Computed values

compound  space group  functional  formation energy from the elements [eV per atom]  expt.
antiperovskite Sc₃InN  #221  DFT (PBE)  -1.12  -
ZnBe₂N₂  #166  HSE06 hybrid DFT  -0.61  -
Sr2NiZrO6  R-3  r2SCAN+U  -2.72  -
C15 ScIr₂  -  DFT (PBE)  -0.74  formation enthalpy = -199 kJ/mol, or -0.687 eV per atom (by direct synthesis calorimetry)
Ni₂PdSb₃Te  #156  r2SCAN meta-GGA  -0.26  -
Pd₉P  #8  r2SCAN meta-GGA  -0.19  -
Ag₁₀CdSb  #12  r2SCAN meta-GGA  0.01  -
CaH2S2  P-3m1  r2SCAN meta-GGA  -1.05  -
Mo5SiB2  I4/mcm  r2SCAN+rVV10  -0.43  -
D022 HfAl3  I4/mmm  DFT (PBE)  -0.39  -
Ge₂TeSe  #6  r2SCAN+D4  -0.10  -
Ti₃B₆H  #157  r2SCAN meta-GGA  -0.84  -